{"compound": "RbBe2F5", "space_group": "C2", "system": "+4.5% shear strain between [010] and [100]", "method": "PBEsol", "remark": "without LO-TO splitting", "highest phonon wavenumber at q = 0 (without LO–TO splitting) [1/cm]": 950}
{"compound": "tetragonal ordered GaP0.8As0.2", "space_group": "I-4m2", "method": "r2SCAN", "remark": "without LO-TO splitting", "highest phonon wavenumber at q = 0 (without LO–TO splitting) [1/cm]": 386}
{"compound": "cubic CaAg2In", "space_group": "Fm-3m", "system": "pressurized to 1.5 GPa", "method": "LDA", "remark": "without LO-TO splitting", "highest phonon wavenumber at q = 0 (without LO–TO splitting) [1/cm]": 230}
{"compound": "tetragonal ZrTi2GeO8", "space_group": "I-4", "system": "in the unit cell of Hf2ZrGeO8", "method": "MACE-MPA-0 (machine-learned potential)", "remark": "without LO-TO splitting", "highest phonon wavenumber at q = 0 (without LO–TO splitting) [1/cm]": 660}
{"compound": "rhombohedral Na2SiSeO6", "space_group": "R3", "system": "+2.25% (11-20) biaxial strain", "method": "r²SCAN+D4", "remark": "without LO-TO splitting", "highest phonon wavenumber at q = 0 (without LO–TO splitting) [1/cm]": 776}
{"compound": "trigonal MnSeF", "space_group": "P3m1", "system": "shear strain of +1.5% between the [11-20] and [1-100] directions", "method": "r²SCAN+rVV10", "remark": "without LO-TO splitting", "highest phonon wavenumber at q = 0 (without LO–TO splitting) [1/cm]": 314}
{"compound": "orthorhombic ordered Ba2Zn0.5Cd0.5", "space_group": "Cmmm", "system": "-4.5% (001) biaxial strain", "method": "r2SCAN", "remark": "without LO-TO splitting", "highest phonon wavenumber at q = 0 (without LO–TO splitting) [1/cm]": 112}
{"compound": "AgCu3Al4", "space_group": "Cmmm", "method": "HSE06", "remark": "without LO-TO splitting", "highest phonon wavenumber at q = 0 (without LO–TO splitting) [1/cm]": 292}
{"compound": "B4AlPSb4", "space_group": "R3m", "method": "PBEsol", "remark": "without LO-TO splitting", "highest phonon wavenumber at q = 0 (without LO–TO splitting) [1/cm]": 715}
{"compound": "β-MgAgSb", "space_group": "P4/nmm", "system": "+2.25% biaxial strain in the (100) plane", "method": "CHGNet 0.3.0 (machine-learned potential)", "remark": "without LO-TO splitting", "highest phonon wavenumber at q = 0 (without LO–TO splitting) [1/cm]": 110}
{"compound": "monoclinic BaPtP2", "space_group": "P2/m", "method": "MACE-MPA-0 (machine-learned potential)", "remark": "without LO-TO splitting", "highest phonon wavenumber at q = 0 (without LO–TO splitting) [1/cm]": 346}
{"compound": "tetragonal Co2WAl", "space_group": "P4/mmm", "method": "PET-OMAD-S (machine-learned potential)", "remark": "without LO-TO splitting", "highest phonon wavenumber at q = 0 (without LO–TO splitting) [1/cm]": 352}
{"compound": "trigonal Si5C", "space_group": "P3m1", "system": "+1.6% (0001) biaxial strain", "method": "GFN1-xTB (tight binding)", "remark": "without LO-TO splitting", "highest phonon wavenumber at q = 0 (without LO–TO splitting) [1/cm]": 639}
{"compound": "monoclinic BiAlPAs", "space_group": "Cc", "method": "HSE06", "remark": "without LO-TO splitting", "highest phonon wavenumber at q = 0 (without LO–TO splitting) [1/cm]": 419}
{"compound": "tetragonal Cs4OBrI", "space_group": "I4mm", "method": "SevenNet-0 (machine-learned potential)", "remark": "without LO-TO splitting", "highest phonon wavenumber at q = 0 (without LO–TO splitting) [1/cm]": 128}
{"compound": "BaHgAsH", "space_group": "P4/nmm", "system": "-1.5% biaxial strain in the (001) plane, other dimensions held", "method": "PET-MAD-S 1.6 (machine-learned potential)", "remark": "without LO-TO splitting", "highest phonon wavenumber at q = 0 (without LO–TO splitting) [1/cm]": 768}
{"compound": "tetragonal KSe8", "space_group": "I-4m2", "method": "HSE06", "remark": "without LO-TO splitting", "highest phonon wavenumber at q = 0 (without LO–TO splitting) [1/cm]": 276}
{"compound": "orthorhombic Ta2SiC", "space_group": "Immm", "method": "r2SCAN", "remark": "without LO-TO splitting", "highest phonon wavenumber at q = 0 (without LO–TO splitting) [1/cm]": 762}
{"compound": "trigonal GeS2", "space_group": "P3_121", "system": "(0001) plane strained biaxially by +1.5%, remaining dimensions unchanged", "method": "PBEsol", "remark": "without LO-TO splitting", "highest phonon wavenumber at q = 0 (without LO–TO splitting) [1/cm]": 391}
{"compound": "cubic Cu3PSe4", "space_group": "P-43m", "system": "-1% (001) biaxial strain", "method": "r2SCAN", "remark": "without LO-TO splitting", "highest phonon wavenumber at q = 0 (without LO–TO splitting) [1/cm]": 323}
{"compound": "CdY2Ag", "space_group": "P4/mmm", "system": "+2.4% biaxial strain in the (001) plane", "method": "HISS", "remark": "without LO-TO splitting", "highest phonon wavenumber at q = 0 (without LO–TO splitting) [1/cm]": 150}
{"compound": "rock-salt InN", "space_group": "Fm-3m", "method": "PBEsol", "remark": "without LO-TO splitting", "highest phonon wavenumber at q = 0 (without LO–TO splitting) [1/cm]": 274, "measured": "InN (F-43m): highest zone-centre phonon = 457 cm⁻¹ (film, Raman scattering)"}
{"compound": "Ba2Sc2O5", "space_group": "P4/mmm", "method": "r²SCAN+D3(BJ)", "remark": "without LO-TO splitting", "highest phonon wavenumber at q = 0 (without LO–TO splitting) [1/cm]": 749}
{"compound": "rhombohedral Ba2Cd3Ge", "space_group": "R-3m", "method": "HSE06", "remark": "without LO-TO splitting", "highest phonon wavenumber at q = 0 (without LO–TO splitting) [1/cm]": 138}